Calculated properties

- HoIn in No. 221: r²SCAN volume 25.7 Å³ per atom; vs measured: volume = 26.88 Å³/atom (diffraction)
- TiSeS in No. 216: r2SCAN+rVV10 volume 20.8 Å³ per atom
- Mg8Ti4O7N5 in C2/m: r²SCAN volume 9.4 Å³ per atom
- Y3CO in No. 12: r²SCAN volume 18.9 Å³ per atom
- Rh3SbS6 in No. 146: r²SCAN volume 18.2 Å³ per atom
- Mo3C2H in No. 71: r²SCAN volume 9.8 Å³ per atom
- Cs2RbTa3O6(BO3)2 in No. 8: PBE0 volume 13.7 Å³ per atom
- OsPtP4 in No. 14: r²SCAN volume 15.8 Å³ per atom
- TiSn7O16 in Immm: r2SCANh volume 11.8 Å³ per atom
- K6NaGeVO8 in No. 2: HSE06 volume 18.0 Å³ per atom
- Cu2CdO4 in No. 88: r²SCAN volume 10.7 Å³ per atom
- PtGeTe in No. 198: r2SCAN+rVV10 volume 20.6 Å³ per atom
- NaPb2LaSnSe5 in No. 1: r²SCAN volume 28.9 Å³ per atom
- Sr4HgMn2O9 in No. 150: r2SCAN+U volume 13.5 Å³ per atom
- Ga2(CN2)3 in No. 167: HSE06 volume 11.5 Å³ per atom
- Ca2Th4P5 in No. 166: r²SCAN volume 27.5 Å³ per atom
- Re5RuB2 in No. 38: PBEsol volume 12.1 Å³ per atom
- CuZnTa2O7 in No. 29: r2SCAN+U volume 11.3 Å³ per atom
- LiCu2Sn in No. 225: r²SCAN volume 14.6 Å³ per atom
- Sb4BO6(BO3) in No. 4: HSE06 volume 22.8 Å³ per atom
- Pr8Ni4O17 in C2: r2SCAN+U volume 12.8 Å³ per atom
- Ra6YAc(BO3)6 in R-3: PBE0 volume 15.8 Å³ per atom
- tin monophosphide (SnP) in No. 107: r²SCAN volume 22.4 Å³ per atom
- TlLa2I2 in No. 166: r²SCAN volume 40.7 Å³ per atom